DFT results

CaN$_2$Ti (P4/nmm)
functional: HSE06
magnetic moment: 0.00 μB/atom

Br$_3$Cl$_3$Zr$_2$ (P-62m)
functional: r²SCAN+rVV10
volume: 28.9 Å³/atom

Ga$_4$Rh$_3$Ru (Im-3m)
functional: r²SCAN
volume: 13.5 Å³/atom

Ir$_3$Th$_7$ (P6$_3$mc)
functional: r²SCAN
bulk modulus: 80 GPa

La$_2$MnO$_4$ (I4/mmm)
functional: r²SCAN+rVV10
formation energy: -3.15 eV/atom

Cd$_3$Hg (R-3m)
functional: r²SCAN
formation energy: 0.03 eV/atom
measured: Cd3Hg (phase not stated): formation enthalpy -0.74 kcal/mol

Cu3Au-type MgPt$_3$
functional: the RPA on formation and cohesion (on PBEsol's orbitals)
formation energy by the RPA: -0.60 eV per atom
measured: formation enthalpy -0.4612 eV/atom (powder, 298 K, solution calorimetry in tin)

cubic perovskite GeO$_3$Pb
functional: LDA
volume: 11.0 Å³/atom
measured: GeO3Pb (R-3): volume 17.08 Å³/atom (293 K, diffraction)

CsHO$_3$Si (Cc)
functional: r²SCAN+rVV10
calculated least direct gap: 5.48 eV

Mn$_2$O$_2$P$_2$Sr$_2$Zn (I4/mmm), double counting: following, kelvin: 600
functional: PBEsol+DMFT at 600 K
magnetic ions' share of the states at the poorer edge of that gap: 35 %

C5H8O4Se3 (P1)
functional: r²SCAN+D4
volume: 12.9 Å³/atom

Mn5VO8 (C2/m)
functional: r²SCAN+U
formation energy: -2.14 eV/atom

Sc2Ti2IrB5 (Cmcm)
functional: a learned potential, which relaxed it where DFT didn't
volume, as a learned potential alone relaxes it: 11.24 Å³ per atom
formation energy, as a learned potential alone relaxes it: -0.936 eV per atom
energy above rivals, as a learned potential alone relaxes it: 59 meV per atom

NaCuNiF6 (P42/m)
functional: r²SCAN+U
lead of parallel spins over the best other order: -153 meV per magnetic atom

FeO(OH) (R3m)
functional: r²SCAN+U+rVV10
formation energy: -1.44 eV/atom
measured: FeO(OH) (goethite, Pnma): formation enthalpy -558.98 kJ/mol (298 K)

FeNb$_2$Si$_2$ (P4/mbm)
functional: r²SCAN
density: 6.72 g/cm³
energy above competing phases: 68 meV/atom
cohesive energy: 5.90 eV/atom
states at Fermi level: 0.43 per eV per atom

rock-salt NSc
functional: the RPA on formation and cohesion (on PBE's orbitals)
formation energy by the RPA: -2.07 eV per atom
cohesive energy by the RPA: 6.30 eV per atom
measured: formation enthalpy -313.8 kJ/mol (cubic, 298 K), cohesive energy 6.7 eV per atom (rock-salt)

Ca$_2$FN (R-3m)
functional: r²SCAN
magnetic moment: 0.00 μB/atom

AuF$_4$Na (I4/mcm)
functional: r²SCAN
formation energy: -1.92 eV/atom

Cl$_6$Fr$_2$LuNa (Fm-3m)
functional: HSE06
calculated least direct gap: 6.73 eV

FeNa$_2$O$_4$ (Cmcm)
functional: r²SCAN
density: 2.94 g/cm³
cohesive energy: 4.07 eV/atom

KPdOsCl7 (P42/mmc)
functional: r²SCAN
formation energy: -0.95 eV/atom

CoMnSe2 (R3m)
functional: HSE06
calculated least direct gap: 2.52 eV

wurtz-stannite CdGeLi$_2$S$_4$
functional: HSE06
calculated band gap: 3.46 eV
measured: band gap 3.15 eV

vacancy-ordered double perovskite Cs$_2$I$_6$Sn
functional: r²SCAN+rVV10
formation energy: -1.08 eV/atom

CoCs$_2$La$_2$S$_5$ (P3m1)
functional: r²SCAN+rVV10
calculated least direct gap: 1.11 eV

CaO$_6$OsPb$_2$ (P2$_1$/c)
functional: r²SCAN+rVV10
largest atomic moment: 0.96 μB
magnetisation: 0.17 T
size of the spin polarisation at Fermi level: 100 %
lead of parallel spins over the best other order: 33.8 meV per magnetic atom

Cl$_3$LiV (R3c)
functional: r²SCAN+U
energy above competing phases: 30 meV/atom

O$_3$Zr$_2$ (P-4m2)
functional: PBE
shear modulus: 117 GPa
Young's modulus: 299 GPa

NaLi2Sb (Fm-3m)
functional: r²SCANh
calculated least direct gap: 2.83 eV
calculated band gap with spin-orbit coupling: 1.37 eV
density: 3.36 g/cm³
energy above competing phases: -9 meV/atom

FeO2 (I-4)
functional: r²SCAN+U
largest atomic moment: 3.65 μB
magnetisation: 0.23 T
size of the spin polarisation at Fermi level: 100 %
lead of parallel spins over the best other order: -49 meV per magnetic atom

Ba$_2$O$_6$SnTi (Fm-3m)
functional: HSEsol
volume: 12.9 Å³/atom